First-principles data

We ran optB86b-vdW on rhombohedral Bi2Se3 and found that its a-axis lattice constant is 4.164 angstrom and its unit-cell parameter c is 28.916 angstrom. In experiments on it, a = 4.143, c = 28.636 Å (rhombohedral alpha, hexagonal setting). When InTe (Fm-3m) is calculated with RPBE, the a-axis lattice constant is 6.374 angstrom. As measured, InTe (Fm-3m) has a = 6.177 Å (298 K). When L12 LuPt3 (Pm-3m) is calculated with OFR2, the a-axis lattice constant is 4.033 angstrom. Experiment gives it a = 4.027 Å (X-ray powder diffraction). When La3LuSe6 (Pnnm, No. 58) is calculated with revPBE+D3, the a-axis lattice constant is 14.524 angstrom, the length of lattice vector b is 17.448 angstrom and the unit-cell parameter c is 4.124 angstrom. In experiments on it, a = 14.62, b = 17.574, c = 4.154 Å (single crystal, 193 K, single-crystal X-ray diffraction, on the paper's own axes). When BaO11Ti5 (P2_1/c, No. 14) is calculated with B3LYP, the a-axis lattice constant is 7.607 angstrom, the length of lattice vector b is 14.206 angstrom, the unit-cell parameter c is 10.041 angstrom and the beta is 130.35 degrees. We ran r²SCAN+D3 on EuGeS4Zn (Fddd, No. 70) and found that its a-axis lattice constant is 12.118 angstrom, its length of lattice vector b is 20.270 angstrom and its unit-cell parameter c is 20.307 angstrom. In experiments on EuGeS4Zn (Fddd), a = 12.234, b = 20.398, c = 20.682 Å (296 K, diffraction, on the paper's own axes). We ran vdW-DF-cx on NaCl-type SbY and found that its a-axis lattice constant is 6.134 angstrom. As measured, SbY (Fm-3m) has a = 6.165 Å (NaCl type). When Eu3In2P4 (Pnnm, No. 58) is calculated with BLYP, the a-axis lattice constant is 6.935 angstrom, the length of lattice vector b is 16.223 angstrom and the unit-cell parameter c is 4.383 angstrom. In experiments on it, a = 6.699, b = 16.097, c = 4.271 Å (90 K, diffraction, on the paper's own axes). We ran OFR2 on CsCl-type BrTl (Pm-3m, No. 221) and found that its a-axis lattice constant is 3.928 angstrom. When it is measured, a = 3.98 Å (CsCl type). We ran r²SCAN+D4 on pyrite-type MnS2 and found that its a-axis lattice constant is 6.024 angstrom. As measured, MnS2 (Pa-3) has a = 6.108 Å (C2 (pyrite type), diffraction). We ran HSEsol on D024 Pd3Ti (P6_3/mmc, No. 194) and found that its a-axis lattice constant is 5.445 angstrom and its unit-cell parameter c is 8.888 angstrom. When it is measured, a = 5.489, c = 8.964 Å. We ran PBE0 on fluorite-type LaH2 (Fm-3m) and found that its a-axis lattice constant is 5.654 angstrom. In experiments on LaH2 (Fm-3m), a = 5.646 Å (diffraction). When wurtzite CdS (P63mc) is calculated with DFT-HSE06, the a-axis lattice constant is 4.171 angstrom and the unit-cell parameter c is 6.774 angstrom. In the lab, it shows a = 4.13, c = 6.74 Å (wurtzite, 300 K). When Os2Sc (P6_3/mmc, No. 194) is calculated with DFT-PBE, the a-axis lattice constant is 5.219 angstrom and the unit-cell parameter c is 8.531 angstrom. Measurements on it find a = 5.179, c = 8.484 Å (C14). When InNaO6Te2 (Pbca, No. 61) is calculated with MS2, the a-axis lattice constant is 8.227 angstrom, the length of lattice vector b is 13.594 angstrom and the unit-cell parameter c is 10.686 angstrom. Measurements on it find a = 8.265, b = 13.568, c = 10.673 Å (298 K, diffraction, on the paper's own axes). When A15 V3Ga (Pm-3n) is calculated with SCAN, the a-axis lattice constant is 4.798 angstrom. Experiment gives it a = 4.817 Å (A15). When CCr2Ge MAX phase (P6_3/mmc, No. 194) is calculated with AM05, the a-axis lattice constant is 2.890 angstrom and the unit-cell parameter c is 11.900 angstrom. In the lab, it shows a = 2.95, c = 12.08 Å (MAX phase). When FeSi2 (Cmce) is calculated with vdW-DF3-opt2, the a-axis lattice constant is 9.851 angstrom, the length of lattice vector b is 7.742 angstrom and the unit-cell parameter c is 7.790 angstrom. Experimentally, it has a = 9.879, b = 7.799, c = 7.839 Å (on the paper's own axes). We ran optB88-vdW on cubic Laves phase Co2Hf and found that its a-axis lattice constant is 6.839 angstrom. Experimentally, it has a = 6.918 Å (C15 Cu2Mg type). We ran DFT-HSE06 on clathrate-I Ba4Cu3Ge20 and found that its a-axis lattice constant is 10.716 angstrom. Experimentally, it has a = 10.676 Å (diffraction). When defect chalcopyrite Ga2HgS4 (I-4, No. 82) is calculated with HSE06+D3, the a-axis lattice constant is 5.479 angstrom and the unit-cell parameter c is 10.162 angstrom. Experimentally, it has a = 5.49 Å. When AuHf (P4/nmm, No. 129) is calculated with DFT-PBEsol, the a-axis lattice constant is 3.465 angstrom and the unit-cell parameter c is 6.276 angstrom. Experimentally, it has a = 3.46 Å (TiCu type (B11)). We ran r²SCANh on olivine-type GeMg2Se4 and found that its a-axis lattice constant is 13.481 angstrom, its length of lattice vector b is 7.841 angstrom and its unit-cell parameter c is 6.329 angstrom. When α-MoO3 (Pnma, No. 62) is calculated with PBE+U (remark: it relaxed far from the starting structure), the a-axis lattice constant is 16.737 angstrom, the length of lattice vector b is 3.692 angstrom and the unit-cell parameter c is 3.928 angstrom. Experiment gives it a = 13.86, b = 3.697, c = 3.962 Å (diffraction, on the paper's own axes).